DFT results

- monoclinic GdNiO2 (space group C2/m): r2SCAN+U formation energy from the elements -2.4 eV per atom
- orthorhombic CsGd2AgS4 (space group Cmcm): r2SCAN+rVV10 net spin moment 0.0 Bohr magnetons per atom
- Ti2V2AlC3 MAX phase, spin-orbit: if heavy: r²SCAN ρ(300 K) for 8 nm × 8 nm wire (r2SCAN, SOC-corrected where applicable) 31.3 μΩ cm
- Ge4CO6 (space group F-43m): r2SCAN, without spin-orbit coupling, over all directions electron effective mass 0.39 m₀
- VMnFe6 (space group P4/mmm): r²SCAN net spin moment 2.0 Bohr magnetons per atom
- Cs2Rb4O (space group I41/acd): r²SCAN D_calc 2.15 g/cm3, energy relative to competing phases 37 meV atom⁻¹, cohesion energy 1.49 eV per atom
- Cs11BaYZr5As12 (space group P1): HSE06 calculated minimum direct band gap 1.34 eV, calculated SOC-corrected band gap 1.33 eV
- orthorhombic divanadium trioxide (space group Ibca): r2SCAN+U volume 10 Å^3/atom; vs observed: V2O3 (R-3c): volume 9.91 Å³/atom (diffraction)
- monoclinic Be5Al6O14 (space group P21): r²SCAN formation energy from the elements -3.0 eV per atom
- cubic Sc4Pt3Au (space group Im-3m): r²SCAN formation energy from the elements -1.2 eV per atom
- tetragonal BaCu2Ga2(103) slab (space group I4/mmm): r²SCAN work function φ 3.1 eV
- orthorhombic bismuth tungsten oxide (space group Pca21): r²SCAN volume 14 Å^3/atom; vs observed: volume 13.55 Å³/atom (diffraction)